Formula, Space group, Case, Functional, Result, expt.
C2N2Se, Cmce, -, DFT-PBEsol, calculated smallest direct gap 3.571 eV, -
In5AsSb4, R-3m, at 4 GPa, DFT-r2SCAN, volume 25.6 Å³ per atom, -
Rb2MoWCl12, R-3m, +3% biaxial strain in the (0001) plane, DFT-r2SCAN, net moment 0.12 μB per atom, -
AgPdBr6, C2/m, -, r2SCAN+D3(BJ), density of states within about 0.2 eV of the Fermi level 0.346 states/eV per atom, -
Cd4Te3Se, P-43m, -0.8% biaxial strain in the (001) plane, DFT-r2SCAN, volume 33.4 Å³ per atom, -
AuNi2Pd4Co, P4mm, -, EAM (force field), bulk modulus 170 GPa, -
Al2AuAgO4, C2, -, r2SCAN+D3(BJ), density 5.494 g/cm³; mean distance to the nearest neighbour 1.843 Å; lattice constant a 6.633 Å; lattice constant b 8.311 Å; lattice constant c 5.105 Å; β of the conventional cell 114.8 °, -
C13H11Br2N2Sb, Cm, +1.6% biaxial strain in the (001) plane, DFT-HSE06, volume 15.1 Å³ per atom, "unstrained C13H11Br2N2Sb (Cm): volume = 12.23 Å³/atom (120 K, diffraction)"